tetragonal Ba2ZrSnO6 (P4/mmm) / DFT-PBEsol / calculated minimum direct band gap: 2.279 eV [measured: BaZr0.5Sn0.5O3 (alloy, Pm-3m): band gap = 4.2 eV (UV-vis diffuse reflectance at room temperature)]
monoclinic ZrPtS4 (P2/m), under uniaxial strain of -4.5% in the [010] direction / PBE0@PBE / calculated minimum direct band gap: 2.284 eV
hexagonal La2Si3O9 (P63/m) / DFT-PBE / calculated minimum direct band gap: 4.596 eV
aluminum arsenide, P = 3 GPa / DFT (LDA) / calculated minimum direct band gap: 2.039 eV [measured: AlAs (cubic, F-43m) at ambient pressure: smallest direct gap = 2.95 eV]
ZnSn2O5 (Cmcm) / PBE0@PBE / calculated minimum direct band gap: 3.423 eV
Na3SbS4 (I-43m), +1% uniaxial strain along [111] / HSE06@PBE / calculated minimum direct band gap: 2.979 eV
M'-type yttrium tantalate, P = 5 GPa / DFT-PBE / calculated minimum direct band gap: 4.410 eV [measured: YTaO4 (C2/c) at ambient pressure: band gap = 5.0 eV (transmittance)]
monoclinic KAu3S2 (C2/m) / HSE06@PBE / calculated minimum direct band gap: 2.213 eV
trigonal ordered Sn0.125Si0.875C (P3m1), +2.25% shear deformation between [11-20] and [0001] / HSE06@PBE / calculated minimum direct band gap: 3.420 eV
alpha-PbO2-type titanium dioxide, +2.4% isotropic strain within the (010) plane / hybrid DFT (HSE06) / calculated minimum direct band gap: 3.916 eV [measured: unstrained TiO2 (anatase, I41/amd): smallest direct gap = 3.98 eV (experiment quoted from earlier work)]
tetragonal CsPbI2Br (P4/mmm) / HSE06@PBE / calculated minimum direct band gap: 1.629 eV
orthorhombic lithium niobate (Amm2) / DFT-PBEsol / calculated minimum direct band gap: 3.276 eV [measured: LiNbO3 (R3c): smallest direct gap = 3.9 eV (single crystal, 298 K, direct transition)]
Na4SSe (Amm2) / PW91 / calculated minimum direct band gap: 1.357 eV
trigonal ordered Mg0.4Cd0.4Hg0.2Te (P3m1) / HSE06@PBE / calculated minimum direct band gap: 0.957 eV
beta-silicon nitride, initialized in the P63/m phase / DFT (r2SCAN) / calculated minimum direct band gap: 5.197 eV [measured: Si3N4 (γ, spinel, Fd-3m): band gap = 5.05 eV (direct)]
Hf3SiO8 (Pmm2) / DFT-PBEsol / calculated minimum direct band gap: 2.702 eV